First-principles data

At the r²SCAN level, Ti₃Ca₄O₁₀ in I4/mmm, No. 139 (at 10 GPa) shows a V/N of 11 Å³ per atom.
According to r2SCAN+rVV10, CoCa₈ in Fm3̄m, No. 225 (+0.75% uniaxial strain along [110]) (remark: doubtful) has an electronic DOS in a window of about ±0.2 eV centered on the Fermi energy of 0.752 states/eV per atom.
According to r2SCAN+rVV10, MoVPtS₆ in Cm, No. 8 (at 4 GPa) has an electronic DOS in a window of about ±0.2 eV centered on the Fermi energy of 0.315 states/eV per atom.
According to PBEsol, SnMnTl₄F₁₂ in R3̄m, No. 166 has a formation energy from the elements of -2.2 eV per atom.
According to GW (G0W0@r2SCAN), Ga₂TeSe in P6̄m2, No. 187 has a calculated minimum vertical band gap of 1.349 eV. When GaTe0.5Se0.5 (alloy, monoclinic, C2/m) is measured, the band gap is 1.8 eV (nanostructure, photoluminescence).
At the r2SCAN+D3(BJ) level, C₂H₃AgClN in P2₁/m, No. 11 (at 1.5 GPa) shows an electron effective mass of 1.71 m₀.
According to SevenNet-0 (machine-learned potential), FeTi₄ in I4/m, No. 87 (remark: without LO-TO splitting) has a maximum zone-center phonon frequency (no LO-TO splitting) of 198 cm^-1.
At the r²SCAN level, NbCuO₃ in P2₁/c, No. 14 (+2% biaxial strain in the (001) plane, other dimensions held) shows an optical transition energy (median) of 3.411 eV, a strain energy per atom of 10.31 meV per atom and an average in-plane stress (tensile positive) of 7.429 GPa.
According to LAK, CaH₂ in Fm3̄m, No. 225 (-1% biaxial strain in the (001) plane) has a strain energy per atom of 0.686 meV per atom and an average in-plane stress (tensile positive) of -1.088 GPa.
At the PBEsol level, Zn₂Cr₄CAs in P3̄m1, No. 164 (remark: without LO-TO splitting) shows a maximum zone-center phonon frequency (no LO-TO splitting) of 747 cm^-1.
At the vdW-DF2 level, Sr3MnO in Pm-3m shows a highest spin moment of any atom of 3.900 μB, a Poisson's ratio from the Hill-averaged bulk and shear moduli of 0.261, a polycrystalline longitudinal elastic wave velocity v_l of 4.001 km s⁻¹, a transverse acoustic velocity v_T in polycrystalline form of 2.276 km s⁻¹ and a Θ_D (elastic) of 244.1 K.
At the PBEsol level, HgZnMg₂SSe₃ in Pm, No. 6 shows an electron effective mass of 0.10 m₀.
At the r²SCAN level, Mo₂Mn₅ in I4/mmm, No. 139 (remark: doubtful) shows a calculated band gap of 0.0 eV.
At the HSE06 level, Al₄Cu₃La₂Mg in P4̄m2, No. 115 shows an electronic DOS in a window of about ±0.2 eV centered on the Fermi energy of 0.555 states/eV per atom.
At the HSE06 level, Mg₄CsSbAs₂ in P4/mmm, No. 123 shows a density of 3.595 g/cc, a mean distance to the closest neighbouring atom of 2.845 Å, an a-axis lattice constant of 4.559 Å, a lattice constant c of 11.15 Å and a mean distance d_avg of the 4 nearest atoms from the As site of 2.633 Å.
According to optB88-vdW, Ga₃PtY₄ in Imm2, No. 44 has an electronic DOS in a window of about ±0.2 eV centered on the Fermi energy of 0.742 states/eV per atom.
According to WC, PtBi in P63/mmc (on the lattice of PtSb) has an electronic DOS in a window of about ±0.2 eV centered on the Fermi energy of 0.454 states/eV per atom.
According to optB88-vdW, PbMn₄Sc₄Si₃ in I4mm, No. 107 (spins alternating (110) planes) has a magnetic moment of 0.0 Bohr magnetons per atom.
According to r2SCAN+rVV10, VTe₂ in P6̄m2, No. 187 has a formation energy from the elements of -0.4 eV per atom.
At the r²SCAN level, MnRb₃Cl₅ in I4/mcm, No. 140 shows a V/N of 31 Å³ per atom.
According to optB88-vdW, AuPb in P63/mmc has a V/N of 27 Å³ per atom.
At the HISS level, Al₄RuRh₂ in R3m, No. 160 (remark: doubtful: the average over energy may be far from the value at the Fermi level itself, and can even change the other way) shows an electronic DOS in a window of about ±0.2 eV centered on the Fermi energy of 0.410 states/eV per atom.
According to PET-MAD-S 1.6 (machine-learned potential), Zr₂GeSb₃ in P4̄m2, No. 115 has a shear modulus (VRH average) of 53.27 GPa, an E_VRH of 132.2 GPa, an elastic stiffness c11 of 127.2 GPa, an elastic stiffness c12 of 68.10 GPa, an elastic stiffness c13 of 48.79 GPa and an elastic stiffness c33 of 182.7 GPa.
At the SevenNet-l3i5 (machine-learned potential) level, ScBi2O4Cl in P4/mmm (remark: without LO-TO splitting) shows a maximum zone-center phonon frequency (no LO-TO splitting) of 541 cm^-1.